{"formula": "NbTe2 (niobium ditelluride)", "sg": "Fmm2", "xc": "LDA", "density of states within about 0.2 eV of the Fermi level [states/eV per atom]": 0.900, "mean Fermi velocity [10⁵ m/s]": 2.552}
{"formula": "B1 In1 P1 Sb1", "sg": "P3m1", "xc": "MN15-L", "calculated band gap [eV]": 0.44}
{"formula": "cinnabar (HgS)", "sg": "P3221", "case": "at 0.5 GPa", "xc": "r²SCAN+D3(BJ)", "volume [Å³ per atom]": 23.7, "lab value": "HgS (P3221) at ambient pressure: volume = 23.55 Å³/atom (diffraction)"}
{"formula": "As1 K4 Mg1 P1", "sg": "R3m", "xc": "PET-OMat-S (machine-learned potential)", "shear modulus (Hill average) [GPa]": 8.15, "Young's modulus (Hill average) [GPa]": 20.62, "elastic constant C11 [GPa]": 26.29, "elastic constant C12 [GPa]": 8.65, "elastic constant C13 [GPa]": 6.87, "elastic constant C33 [GPa]": 34.47}